Ta4Ru5Zn in P4/mmm by r2SCAN+SOC => calculated band gap 0.00 eV
Mo3CoNi2Si3 in Imm2, (100) surface, 5.5 Å thick layer by HSE12 => calculated band gap 0.00 eV
BeZnS2, (010) film, t_film ≈ 7 Å, surface ∥ parent {110}_cubic, outermost S → Se by HSEsol => calculated band gap 3.66 eV
Ga2PSb in P3m1, (11-20) surface, 6.1 Å film by HSE06 hybrid DFT => calculated band gap 1.16 eV
GeO2, (001) film, about 10 Å thick, with S for the outermost O by HISS => calculated band gap 1.45 eV
LiAuH2 in R-3m, (11-20) surface, 11.0 Å film by rSCAN => calculated band gap 1.29 eV
Zr2NiZn3 in P63/mmc by AM05 => calculated band gap 0.00 eV
Sc4ZrRu5 in P4/mmm, (110) surface, 9.0 Å film by v2-sregTM => calculated band gap 0.00 eV
Ti2Sn3SSe9 in Cm, sheet, 2 layers by SG4 => calculated band gap 0.00 eV
Mn4GaAl in Cmmm, (100) surface, 5.8 Å thick layer by DFT (PBEsol) (remark: doubtful) => calculated band gap 0.00 eV
BaMgF4 (barium magnesium fluoride) in Cmc21, (010) surface, 14.6 Å thick layer by HSE12 => calculated band gap 9.07 eV [experiment: bulk BaMgF4 (Cmc21): optical gap = 9.5 eV (absorption onset from transmission and excitation spectra)]
Sc2IrCo in Fm-3m by DFT-LDA => calculated band gap 0.00 eV